First-principles data

Q: What does r2SCAN give for PdSe(110) (space group P4$_{2}$/mmc) (slab: large)?
A: The hydrogen adsorption energy calculated with the r²SCAN functional is 0.12 eV, the DFT-r2SCAN CO adsorption energy is -0.96 eV and the atomic hydrogen adsorption energy minus CO adsorption energy from the r²SCAN meta-GGA is 1.08 eV.

Task: estimate the r2SCAN result for Ti$_{8}$C$_{7}$N (space group P4$_{3}$32).
Answer: net spin moment 0.0 μB/atom

Task: estimate the r²SCAN+rVV10 result for Ba$_{3}$ScNbO$_{6}$Br (space group P4/nmm).
Answer: bulk modulus 83 GPa

Q: What does r2SCAN give for K$_{2}$Si$_{3}$O$_{7}$ (space group Cmc2$_{1}$)?
A: The average volume per atom is 16 Å³/atom.

Experiment gives ZrTiO4 (alloy, Pbcn) a band gap of 3.65 eV (diffuse reflectance at room temperature).
Q: What does HSE06 give for ZrTiO$_{4}$ (space group C2/c)?
A: The theoretical minimum direct energy gap is 4.86 eV.

Q: What does HSE06 give for K$_{2}$TaNbTe$_{4}$ (space group P$\bar{6}$m2)?
A: The theoretical VBM–CBM gap is 0.9 eV.

Q: What does r2SCAN give for CoOsP(210) (space group Pnma) (slab: large)?
A: The DFT-r2SCAN H$_{2}$O adsorption energy is -0.55 eV, the DFT-r2SCAN NH$_{3}$ adsorption energy is -1.15 eV and the E$_{ads}$(H$_{2}$O) − E$_{ads}$(NH$_{3}$) (r2SCAN) is 0.60 eV.

Q: What does r²SCAN+rVV10 give for In2Se2S (space group R-3m)?
A: The bulk modulus is 38 GPa.

Experimentally, NbPt3 (P21/m) has a volume of 15.35 Å³/atom (diffraction).
Q: What does r2SCAN give for NbPt$_{3}$ (space group I4/mmm)?
A: The average volume per atom is 16 Å³/atom.

Q: What does HSE06 give for MgAl$_{2}$SiN$_{4}$ (space group Pc)?
A: The theoretical minimum direct energy gap is 5.50 eV, the density ρ is 3.22 g/cc and the E$_{hull}$ (compound itself excluded from the hull) is 27 meV per atom.

Task: estimate the r2SCAN result for AlPaO$_{4}$ (space group I4$_{1}$/amd).
Answer: average volume per atom 13 Å³/atom

Task: estimate the LDA result for YZr$_{3}$N$_{4}$ (space group Pm$\bar{3}$m).
Answer: bulk modulus 258 GPa

Q: What does HSE06 give for LiAg$_{24}$Ca$_{7}$F$_{48}$ (space group Cm)?
A: The density ρ is 4.81 g/cc and the E$_{hull}$ (compound itself excluded from the hull) is 45 meV per atom.

Task: estimate the r2SCAN result for SrLaPSe(110) (space group P4/mmm).
Answer: γ$_{surf}$ 0.5 J/m²

Task: estimate the r²SCAN+rVV10 result for CsInB2N2 (space group P-6m2).
Answer: mean sound velocity (Debye average) 1.00 km/s, maximum sound velocity over all directions 8.40 km/s, minimum acoustic velocity v$_{min}$ over all propagation directions 0.42 km/s, polycrystalline acoustic impedance 17.4 MRayl and Cahill–Watson–Pohl κ$_{L}$,min at T = 300 K 0.66 W/(m·K)

Q: What does PBEsol give for LiPt$_{5}$Cu$_{3}$ (space group P$\bar{3}$m1)?
A: The average volume per atom is 14 Å³/atom.